Calculated properties

| Compound | Symmetry | System | measured | Theory | Remark | Theoretical E_gap [eV] |
|---|---|---|---|---|---|---|
| orthorhombic CuAgSb2Se4 | Pmn21 | fixed CuAgSb2S4 cell | - | B3LYP | - | 1.45 |
| orthorhombic InAl6P2As5 | Imm2 | - | - | DFT (r2SCAN) | - | 1.66 |
| orthorhombic TaNi3 | Pmmn | - | - | HISS | - | 0.00 |
| monoclinic CoAgCu6 | P2/m | - | - | HSE12s | - | 0.00 |
| orthorhombic Sc5AsS4 | Immm | - | - | DFT (LDA) | - | 0.00 |
| 2H-niobium diselenide | P63/mmc | uniaxially strained by +1% along [11-20] | unstrained NbSe2 (P63/mmc): band gap 0 eV (a metal, no gap) | HSE06+D3(BJ) | - | 0.00 |
| Rb2InBiI6 | Fm-3m | - | - | WC | doubtful: the gap is so narrow that the bands may be crossed or inverted | 0.10 |
| monoclinic C2I4O2Pt2 | C2/c | (010)-plane biaxial strain: +1.6% | - | HSE06+D3(BJ) | - | 2.54 |
| C5H9Br4Hg2NO2 | P1 | - | - | GAM | - | 2.85 |
| trigonal Ga3Al3P4N2 | P3m1 | (11-20)-plane biaxial strain: -1.2% | - | PBEsol+D3(BJ)-ATM | - | 0.00 |
| triclinic AlSH | P1 | fixed GaSH cell | - | GW (G0W0@LDA) | - | 3.13 |
| rhombohedral Pb2CdSnTe4 | R3m | under 1.5 GPa | - | DFT (r2SCAN) | - | 0.27 |
| cubic sodium selenide | Pn-3m | fixed Ag2Se cell | - | hybrid DFT (HSE06) | - | 2.50 |
| trigonal V2IrNi2Si4 | P3m1 | +2% [0001] uniaxial strain, lateral dimensions fixed | - | DFT-PBEsol | - | 0.00 |
| trigonal Ga5AlN3As3 | P3m1 | (0001)-plane biaxial strain: +1.2% | - | hybrid DFT (HSE06) | - | 0.00 |
| L21 Co2MnGa | - | (001)-plane biaxial strain: +2.4% | unstrained Co2MnGa (L2_1 full Heusler, Fm-3m): band gap 0 eV (metallic, no gap) | WC | - | 0.00 |
| cubic MgZrCoIn | F-43m | - | - | hybrid DFT (HSE06) | - | 0.74 |
| trigonal Sn6Se5Te | P-3m1 | fixed Pb6Se5Te cell | - | HSE03 | - | 0.00 |
| rhombohedral CsS3F | R3m | - | - | hybrid DFT (HSE06) | - | 3.00 |
| tetragonal In4NAs2Sb | P-4m2 | - | - | hybrid DFT (HSE06) | - | 0.00 |
| orthorhombic BaBiCuTe3 | Cmcm | - | - | hybrid DFT (HSE06) | - | 1.47 |
| trigonal Ni2PtCu4Al3 | P3m1 | under 16 GPa | - | DFT (r2SCAN) | - | 0.00 |
| C16H10HgN4O2 | P-1 | at 1 GPa | - | M06-SX | - | 2.88 |
| monoclinic Hf2Sn3S10 | C2/m | - | - | MS-PBEl | - | 0.70 |